Computed values

Within DFT-HSE06, MnFe2Ti3(PO4)6 in P1 is found to have a calculated band gap of 2.15 eV.
Within DFT-r2SCAN, SrNb2V2O11 in No. 166 is found to have a calculated band gap of 2.62 eV. Experiment gives SrNb2V2O11 (Cm) a band gap of 2.01 eV (powder, UV-vis diffuse reflectance).
SiTe (silicon monotelluride) in No. 8 was studied in DFT-HSE06, where its calculated band gap equals 0.99 eV. In experiments on SiTe (amorphous), the optical gap is 1.24 eV (mobility edge to mobility edge transition, pump-probe reflectivity).
Ca3Ag8Bi in No. 160 was studied in DFT-r2SCAN, where its calculated band gap equals 0.00 eV.
LiSbF4 (lithium tetrafluoroantimonate(III)) in No. 198 was studied in DFT-HSE06, where its calculated band gap equals 6.68 eV.
Within DFT-HSE06, CsZr2(PO4)3 in R-3c is found to have a calculated band gap of 6.37 eV.
Within DFT-HSE06, Ce5PuN6 in C2/m is found to have a calculated band gap of 0.00 eV.
Cs2Li3GaSe4 in No. 72 was studied in DFT-HSE06, where its calculated band gap equals 3.72 eV.